Calculated properties

Q: What does PET-MAD-S 1.6 (machine-learned potential) give for InGa2BN4 in P3m1 (at 4 GPa)?
A: The V/N is 10.8 Å^3/atom.

Task: estimate the DFT-PBEsol result for PbBiGaTe4 in I-4m2.
Answer: V/N 33.3 Å^3/atom

Q: What does DFT-PBEsol give for RuAl2 in I4/mmm (under an applied pressure of 20 GPa)?
A: The V/N is 12.5 Å^3/atom.

Task: estimate the DFT-PBEsol result for Re3B in Cmcm (-1.5% uniaxial strain along [100]).
Answer: V/N 12.2 Å^3/atom
As measured, unstrained Re3B (Cmcm) has a volume of 12.21 Å³/atom (diffraction).

Task: estimate the DFT-PBE result for Nb2WMoO8 in C2/m (+0.8% biaxial strain in the (100) plane).
Answer: V/N 11.7 Å^3/atom

Task: estimate the DFT-PBE result for MnP-type PdSi in Pnma (-1.5% biaxial strain in the (001) plane).
Answer: V/N 14.8 Å^3/atom
In the lab, unstrained PdSi (Pnma) shows a volume of 14.51 Å³/atom (diffraction).

Q: What does Tersoff (force field) give for diamond cubic elemental silicon in Fd-3m?
A: The V/N is 20.0 Å^3/atom.
In the lab, it shows a volume of 20.02 Å³/atom (diffraction).

Task: estimate the DFT-PBE result for Ta2NbCN2 in Cm.
Answer: V/N 11.8 Å^3/atom

Q: What does DFT-PBEsol give for copper monoxide in P42/mmc?
A: The V/N is 10.7 Å^3/atom.
In the lab, CuO (C2/c) shows a volume of 10.13 Å³/atom (diffraction).

Q: What does PET-MAD-S 1.6 (machine-learned potential) give for C15 ZrZn2 (under an applied pressure of 6 GPa)?
A: The V/N is 15.6 Å^3/atom.
When ZrZn2 (Fd-3m) at ambient pressure is measured, the volume is 16.86 Å³/atom (diffraction).

Q: What does DFT-r2SCAN give for PbSn in R-3m (started as CuPt type)?
A: The V/N is 29.4 Å^3/atom.

Task: estimate the r2SCAN+D3(BJ) result for Ga2AlP3 in P3m1.
Answer: V/N 20.1 Å^3/atom

Q: What does DFT-PBEsol give for Ru3Co2Ni3 in P-4m2?
A: The V/N is 11.5 Å^3/atom.

Q: What does DFT-PBEsol give for Sn5C4Ge in R3m (at 20 GPa)?
A: The V/N is 15.6 Å^3/atom.

Q: What does DFT (LDA) give for wurtzite gallium monoarsenide?
A: The V/N is 22.1 Å^3/atom.
When GaAs (F-43m) is measured, the volume is 22.59 Å³/atom (diffraction).

Q: What does DFT-r2SCAN give for W4Mo3N7 in P-6m2 (ordered, space group P-6m2, 7% unlike pairs)?
A: The V/N is 10.2 Å^3/atom.